Calculated properties

Task: estimate the r²SCAN+D3(BJ) result for ZrSi4C5 [R3m].
Answer: calculated VBM–CBM gap 0.94 eV

Task: estimate the HSE06@PBE result for a sheet of ZnSnCl6.
Answer: calculated VBM–CBM gap 4.54 eV

Q: What does HSE06 give for GeSi2 [P-3m1]?
A: The calculated VBM–CBM gap is 0.99 eV.

Q: What does RPBE+D3 give for Rb5Br4I [P4/mmm] (at 1.5 GPa)?
A: The calculated VBM–CBM gap is 3.79 eV.

Q: What does r²SCAN+rVV10 give for Pt₃PdGe₂Si₂ [Pm] (biaxially strained by +3% in the (001) plane, cell otherwise fixed)?
A: The calculated VBM–CBM gap is 0.00 eV.

Q: What does LDA give for ordered WSe₁.₅Te₀.₅ [P3m1]?
A: The calculated VBM–CBM gap is 0.81 eV.

Task: estimate the HSE06@PBE result for ZnGeO₃ ilmenite (biaxially strained by +1% in the (10-10) plane, cell otherwise fixed).
Answer: calculated VBM–CBM gap 3.69 eV

Task: estimate the HSE06@PBE result for LaYO₃ [P3m1] (under 10 GPa).
Answer: calculated VBM–CBM gap 5.87 eV

Q: What does GW (G0W0@PBE) give for ordered CdSe₀.₅Te₀.₅ [P3m1]?
A: The calculated VBM–CBM gap is 0.85 eV.

Task: estimate the r²SCAN+D3(BJ)-ATM result for KF [Fm-3m].
Answer: calculated VBM–CBM gap 6.99 eV
When KF (Fm-3m) is measured, the band gap is 10.9 eV (rocksalt, 80 K, direct, Γ15(3/2)-Γ1 interband threshold, optical absorption).

Q: What does HSE06 give for In₆As₅N [P31m] ((0001) biaxial strain, ε = -2.4%)?
A: The calculated VBM–CBM gap is 0.00 eV.

Q: What does HSE06@PBE give for ordered MoS₁.₅Te₀.₅ [P3m1]?
A: The calculated VBM–CBM gap is 0.87 eV.

Q: What does B3LYP give for NiPO4 [P3121]?
A: The calculated VBM–CBM gap is 2.32 eV.

Q: What does LDA give for PbGe [R-3m]?
A: The calculated VBM–CBM gap is 0.00 eV.

Q: What does HSE06 give for YAlO₃ [R32] (+2.4% [1-100] uniaxial strain, lateral dimensions fixed)?
A: The calculated VBM–CBM gap is 5.71 eV.

Task: estimate the WC result for ordered Mg₀.₂Cd₀.₄Zn₀.₄S [R3m] (under 2 GPa).
Answer: calculated VBM–CBM gap 1.72 eV

Task: estimate the HSE06 result for a sheet of LaTe₃ (at the lattice parameters of ThTe₃).
Answer: calculated VBM–CBM gap 0.00 eV

Q: What does HSE06 give for 4H-ZnS?
A: The calculated VBM–CBM gap is 3.42 eV.
In the lab, it shows a band gap of 3.85 eV (4H).

Q: What does GFN1-xTB (tight binding) give for B₆N₅P [Cm]?
A: The calculated VBM–CBM gap is 0.00 eV.

Q: What does LDA (VWN) give for full-Heusler NbFe₂Al?
A: The calculated VBM–CBM gap is 0.17 eV.

Task: estimate the LDA result for trigonal Te [P3₁21] (under 6 GPa).
Answer: calculated VBM–CBM gap 0.00 eV
Measurements on Te (P3121) at ambient pressure find a band gap of 0.33 eV.

Task: estimate the r²SCAN result for Ga4PSb3 [P-4m2] (on the lattice of In4PSb3).
Answer: calculated VBM–CBM gap 0.00 eV

Task: estimate the GGA-PBE result for CsBaClBr2 [P4/mmm].
Answer: calculated VBM–CBM gap 4.14 eV

Task: estimate the GGA-PBE result for ordered AlP₀.₅As₀.₅ [P3m1].
Answer: calculated VBM–CBM gap 1.61 eV